crystal, space group, system, method, remark, result, experimental value
HgIn, "R-3m, rhombohedral", -, PBEsol, -, ρλ figure of merit for basal-plane transport 8.469 10⁻¹⁶ Ω m²; ρλ product along [001] 7.938 10⁻¹⁶ Ω m², -
RbMg2AsSe, "I-4m2, tetragonal", -1.5% (001) biaxial strain, PBEsol+D3, without LO-TO splitting, highest Γ-point phonon frequency 331 cm-1, -
RuMnPtNi, "Pmmm, orthorhombic", -, PBE, -, density of electronic states g(E) within roughly 0.2 eV on either side of the Fermi level 1.199 states/eV per atom; average Fermi velocity 2.866 10⁵ m/s; DOS spin polarization near E_F 31.41 %; maximum local spin moment 3.137 Bohr magnetons, -
WMo3S4Se4, "P3m1, trigonal", -, PBE+D3(BJ), -, theoretical energy gap 0.45 eV, -
HfZrN2, "Fdd2, orthorhombic", -, PBE+rVV10L, doubtful: it includes the strain energy of another functional's geometry, energy relative to the ordered P-6m2 structure 0.536 meV/atom, -
Hf3Zr2CN4, "R3m, rhombohedral", +1% (10-10) biaxial strain, PBE, -, density of electronic states g(E) within roughly 0.2 eV on either side of the Fermi level 0.302 states/eV per atom, -
Mg5HgO6, "P2/m, monoclinic", -, MACE-MPA-0 (machine-learned potential), -, lowest zone-center optical phonon frequency (negative if imaginary) 74.82 cm-1, -
AgGaTe2, "I-42d, tetragonal", -, MACE-MPA-0 (machine-learned potential), -, mean atomic volume 31.8 A^3/atom, volume = 29.51 Å³/atom (diffraction)
WC, "F-43m, cubic", -, PBE, -, density of electronic states g(E) within roughly 0.2 eV on either side of the Fermi level 0.510 states/eV per atom; average Fermi velocity 4.501 10⁵ m/s; arithmetic mean of the Voigt and Reuss shear moduli 30.34 GPa; E_Hill 87.64 GPa; single-crystal elastic constant C11 325.6 GPa; single-crystal elastic constant C12 231.1 GPa, "WC (P-6m2): shear modulus = 270 GPa (298 K), Young's modulus = 717 GPa (fiber or wire)"
Pt4SSe4Te3, "Cm, monoclinic", +3.6% (001) biaxial strain, r²SCAN+D3(BJ), -, density of electronic states g(E) within roughly 0.4 eV on either side of the Fermi level 0.237 states/eV per atom; strain energy 18.50 meV/atom; mean in-plane normal stress in the tension-positive convention 3.509 GPa, -
Cs2Pt3S2Se2, "Fmm2, orthorhombic", +1.5% strain applied along the [100] axis, PBEsol, without LO-TO splitting, highest Γ-point phonon frequency 347 cm-1, -
Cu3VSeS3, "R3m, rhombohedral", +0.75% (0001) biaxial strain, PBEsol, -, strain energy 0.385 meV/atom; mean in-plane normal stress in the tension-positive convention 0.563 GPa, -